DFT results

1. a-InGaZnO4 (cooling rate 270 K/ps), Zn atom (bonded to 4 O at 1.92 to 2.13 Å), quenched structure 3, no defects: HSE06 on r²SCAN geometries (remark: such values missed their lab check; a learned potential made the glass) quadrupole coupling C_Q of ⁶⁷Zn 28.3 MHz
2. cubic Ca1 F2 (Fm-3m), CaF2-type, under uniaxial tensile stress along [110]: RPBE (remark: past the first instability in r2SCAN) true tensile stress (at 27.5% tensile strain) 7.21 GPa, true tensile stress (at 30% tensile strain) 7.07 GPa
3. beta-Si3N4 (P63/m), Fe_Si, charge -2, spin 2, about Cs symmetry, nucleus: Fe with 4 N at 1.95 to 1.97 Å, part of the defect and with the most spin: PBEsol on HSE06 geometries net spin on the atom (in its Voronoi cell) 3.347 electrons
4. diamond cubic Si (Fd-3m), N_i-C_Si associate, charge 0, C1 symmetry, local vibrational mode: the 3rd highest of 5, mainly a stretch of Si-C: r2SCAN share of the mode's kinetic energy (on the defect's C) 0.75, share of the mode's kinetic energy (on a Si 1.73 Å from the defect's N) 0.15, share of the mode's kinetic energy (on the defect's N) 0.05, angle of the motion from a ⟨111⟩ direction (for the defect's C) 25 degrees
5. α-quartz SiO2 (P3221), H_i-Mg_Si associate, spin-1/2 center with charge 0 and roughly C1 symmetry: HSE06 net spin on all the H atoms 0.00 electrons, net spin on all the Mg atoms -0.01 electrons, net spin on all the O atoms 1.01 electrons, net spin on all the Si atoms 0.00 electrons
6. tetragonal ZrO2 in P42/nmc with Al at 6.25% and Ge at 3.12% of the cation sites and O vacancies at 1.56% of the O sites for charge neutrality, fully relaxed Zr29Al2GeO63 supercell, one special quasi-random structure: r²SCAN+rVV10 (remark: not checked against measurements) shortest edge of the pseudocubic cell 5.072 Å, middle edge of the pseudocubic cell 5.075 Å, longest edge of the pseudocubic cell 5.184 Å
7. adlayer of carbon atoms on the Ni/Si-terminated NiSi(010) slab (bulk lattice parameters b < a < c), 1.16 nm² surface supercell: RPBE//rev-vdW-DF2 (remark: not checked against measurements) mean formation energy per adsorbate (0.9 per nm², against CH4(g) and H2(g)) 2.12 eV, mean formation energy per adsorbate (3.5 per nm², against CH4(g) and H2(g)) 2.10 eV, mean formation energy per adsorbate (5.2 per nm², against CH4(g) and H2(g)) 2.35 eV, mean formation energy per adsorbate (6.9 per nm², against CH4(g) and H2(g)) 2.50 eV
8. amorphous In-Ga oxide (In:Ga = 3:1), O atom (of a hydroxyl; neighbours In at 2.13 Å (which has 6 O), In at 2.27 Å (6 O), In at 2.30 Å (6 O); H at 1.003 Å; 1.0 Å from the defect) at interstitial H (charge +1; as a hydroxyl; nearest metals In at 2.5 Å, In at 2.7 Å, In at 2.7 Å, In at 2.9 Å and In at 3.0 Å), 1 eV broadening, energy scale calibrated to ZnO's measured peak: LAK with a full core hole on r²SCAN geometries (remark: such values missed their lab check; a learned potential made the glass; includes a lasting rearrangement of the glass) onset of the O K-edge absorption (where the cross-section reaches 0.25 Mb) 533.70 eV, centroid of the O K-edge absorption (over 528 to 548 eV) 539.17 eV, peak energy of the O K-edge absorption (1st of 2 peaks) 535.5 eV, peak energy of the O K-edge absorption (2nd of 2 peaks) 539.5 eV
9. loss of one H atom from adsorbed CHCHC(CC)CHCHCC to the Ru(0001) surface, leaving CCHC(CC)CHCHCC* and H*: rev-vdW-DF2 (remark: not checked against measurements) reaction energy (each species adsorbed separately) -0.31 eV
10. reaction Ir(CH2CHCH2)3(g) + 51/4 O2(g) → Ir(s) + 9 CO2(g) + 15/2 H2O(g): optB88-vdW//rev-vdW-DF2 (remark: this method missed its lab check, putting depositions too far uphill) electronic reaction energy -54.66 eV, reaction free energy with each gas at 1 bar (200 °C) -55.91 eV, reaction free energy with each gas at 1 bar (300 °C) -56.24 eV, reaction free energy with each gas at 1 bar (400 °C) -56.58 eV
11. EtSH adsorbed on bare monoclinic HfO2(001), coverage 0.95 per nm², reacted: split into C2H5S (on Hf) and H (on O), 1 S-H bond opened: ωB97M-V//r²SCAN+rVV10 (remark: not checked against measurements; the surface is metastable, as it has a lower form; other products may be lower) reactive adsorption energy from the gas (negative if exothermic) -1.99 eV
12. 4H-SiC (P63mc), V on Si's site, 4H polytype, quasi-cubic (k) Si site, charge -1, 2 unpaired electrons, no free-carrier scattering, 1e20 defects/cm³: PBEsol (partly with r²SCAN force constants) + T-matrix and Boltzmann transport (remark: the same calculation in r2SCAN missed its lab check on dopants that give free carriers; the defect's scattering is probably a little low; leaves out scattering by the defect's spin or reorientation; from a small supercell, whose images affect the defect strongly; sensitive to a small gap between the defect's levels) mean phonon-defect scattering rate (2 THz) 0.32 ns⁻¹, mean phonon-defect scattering rate (3 THz) 2.6 ns⁻¹, mean phonon-defect scattering rate (4 THz) 54 ns⁻¹, mean phonon-defect scattering rate (6 THz) 210 ns⁻¹, mean phonon-defect scattering rate (8 THz) 89 ns⁻¹, mean phonon-defect scattering rate (12 THz) 73 ns⁻¹
13. bare (100) face of W, one impact of a neutral 15 eV He atom, incident along the normal, on a line that passes 0.81 Å from W at the top and 1.67 Å from W 1.5 Å below the top, slab at 0 K: r²SCAN molecular dynamics (remark: one trajectory, not a mean) kinetic energy of the atoms that stay (at the run's end, after 100 fs) 0.22 eV, gain in potential energy (at the run's end, after 100 fs) 0.57 eV, energy carried off by the damping that stands for the surrounding solid (at the run's end, after 100 fs) 0.03 eV
14. oxidative addition reaction PtCl2(CO) + H2O → PtH(OH)Cl2(CO) in the gas phase: ωB97M-V//ωB97X-D3(BJ) (remark: this method missed its lab check on activation energies) activation enthalpy at 298 K (from separated reactants, singlet path) 86.5 kJ/mol
15. CaAg (Cmcm), axes a < c < b: r2SCAN lattice constant a 4.091 Å, lattice constant b 11.306 Å, lattice constant c 4.633 Å; vs observed: a = 4.058, b = 11.457, c = 4.654 Å (diffraction, on the paper's own axes)
16. first transition state in the aqueous cleavage of the Si-Si bond of Si(OH)3-SiH3 (a cluster model of silicon) by OH⁻, 3 further explicit waters, etchant at 1 mol/L, associative path; at this point: Si-O forms and H transfer: B3LYP-D4/C-PCM Si-Si distance (bond to the leaving group) 2.330 Å, magnitude of the imaginary frequency 131 cm-1, Si-O distance (forming bond) 2.446 Å, angle between the forming bond and the bond to the leaving group 76 degrees